DFT results

* Al7GaN4P4 in Pm: DFT (PBEsol) lattice constant a 6.008 angstrom, cell length b 3.466 angstrom, cell length c 11.47 angstrom, mass per unit volume 3.049 g/cc, average nearest-neighbor distance 2.050 angstrom, cell angle beta (conventional cell) 90.56 degrees
* ordered GaP₀.₂₅As₀.₇₅ in P3m1, trigonal, under 4.5 GPa: TASK direction-averaged hole mass mh (harmonic mean) 0.223 mₑ
* MnSe₂O₆ in P2₁/c, monoclinic, uniaxial strain ∥ [001]: +1.5%: r2SCAN meta-GGA (remark: doubtful) direction-averaged hole mass mh (harmonic mean) 3.073 mₑ
* indium scandium oxide (InScO₃) in R3c, rhombohedral, under 20 GPa: DFT-LDA electron effective mass 0.43 mₑ
* tantalum tungsten chromium phosphide (TaWCr₂P₄) in Amm2, orthorhombic, under 9 GPa: rSCAN calculated Eg 0.00 eV
* PbO, sheet: MACE-MPA-0 (machine-learned potential) lowest Γ-point phonon frequency excluding acoustic modes (imaginary reported as negative) 73.61 cm^-1
* triclinic Mn₄Al₁₁, +3.6% (100) biaxial strain: DFT (PBE) calculated Eg 0.00 eV
* Ca6Mg17Mn6 in Fm-3m: DFT (PBE) enthalpy of formation 0.10 eV per atom
* AgZn in Pm-3m, on the lattice of CuZn: CHGNet 0.3.0 (machine-learned potential) bulk modulus K 310 GPa
* intermetallic WTi₃ in R3̄m, rhombohedral: r2SCAN+rVV10 (remark: doubtful: it includes the strain energy of another functional's geometry) enthalpy of formation 0.07 eV per atom
* cadmium selenate in F4̄3m, cubic, under 1.5 GPa: DFT (PBEsol) calculated minimum direct energy gap 2.460 eV
* tantalum vanadium oxide (Ta₃VO₁₀) in Amm2, orthorhombic, strained +4.5% in shear between [001] and [100]: HSE03 calculated minimum direct energy gap 3.086 eV
* ZrSnSSe₃ in P3m1, trigonal, +1.2% (0001) biaxial strain: HSE06@PBE calculated minimum direct energy gap 1.843 eV
* indium gallium aluminum nitride (InGa₃Al₂N₆) in P3m1, trigonal, -0.75% (0001) biaxial strain: HSE06@PBE calculated Eg 2.17 eV
* AlBP2 in P1, Cm order: DFT (PBEsol) mass per unit volume 2.643 g/cc, average nearest-neighbor distance 2.085 angstrom
* ordered Hf₀.₇₅Zr₀.₂₅N in Cmmm, orthorhombic, +1% (001) biaxial strain: SevenNet-0 (machine-learned potential) strain energy per atom 2.656 meV/atom, mean in-plane normal stress in the tension-positive convention 3.576 GPa
* ScCuSTe in Pmm2, orthorhombic, uniaxial strain ∥ [001]: -2%: DFT (PBEsol) lowest Γ-point phonon frequency excluding acoustic modes (imaginary reported as negative) 84.80 cm^-1
* lanthanum platinum boride (LaPt₂B) in P6₂22, hexagonal, +1.5% (0001) biaxial strain: DFT (PBE) lattice constant a 5.647 angstrom, cell length c 7.846 angstrom, mass per unit volume 12.41 g/cc, average nearest-neighbor distance 2.387 angstrom, minimum first-shell coordination distance d_min of La 3.112 angstrom, longest center-to-vertex distance in the La coordination polyhedron 3.392 angstrom; vs observed: unstrained LaPt2B (P6222): a = 5.522, c = 7.898 Å (diffraction)
* Hf₂Si₂SeS in P4mm, tetragonal: MACE-MPA-0 (machine-learned potential) isotropic shear modulus μ (Hill approximation) 90.28 GPa, E_Hill 220.1 GPa, elastic modulus C11 258.0 GPa, elastic modulus C12 106.5 GPa, elastic modulus C13 76.16 GPa, elastic modulus C33 173.5 GPa
* TlSe-type thallium indium disulfide in I4/mcm, tetragonal: DFT (PBEsol) cell volume per atom 24.8 Å^3/atom; vs observed: TlInS2 (P63/mmc): volume 23.63 Å³/atom (diffraction)
* cobalt nickel ruthenium silicide (CoNi₂RuSi₄) in Pm, monoclinic, under 6 GPa: DFT-LDA electronic DOS in a window of about ±0.2 eV centered on the Fermi energy 0.427 states/eV per atom, spin polarization ratio near the Fermi energy -14.64 %, largest local spin magnetic moment μ_spin 0.131 μB
* barium strontium niobium oxide (BaSr₂Nb₃O₉) in P4/mmm, tetragonal, +2.4% biaxial strain parallel to (110), zero out-of-plane strain: DFT (PBE) electronic DOS in a window of about ±0.4 eV centered on the Fermi energy 0.267 states/eV per atom, mean in-plane normal stress in the tension-positive convention 8.405 GPa
* scandium indium gallium nitride (ScInGaN₃) in C2/m, monoclinic: DFT-LDA (remark: doubtful: it includes the strain energy of another functional's geometry) total energy with respect to the Imm2-ordered phase -10.17 meV/atom
* hafnium nitride in Fm3̄m, cubic, using the InN cell parameters: PET-OMat-S (machine-learned potential) isotropic shear modulus μ (Hill approximation) 95.11 GPa, E_Hill 238.4 GPa, elastic modulus C11 292.7 GPa, elastic modulus C12 95.28 GPa, elastic modulus C44 92.79 GPa, νH 0.253; vs observed: unstrained HfN (Fm-3m): shear modulus 141 GPa (isotropic average), Young's modulus 420 GPa (ceramic, 298 K, 5% porosity), C11 679 GPa (295 K, neutron scattering), C12 119 GPa (295 K, neutron scattering), C44 150 GPa (295 K, neutron scattering); unstrained HfN (cubic, Fm-3m): Poisson's ratio 0.25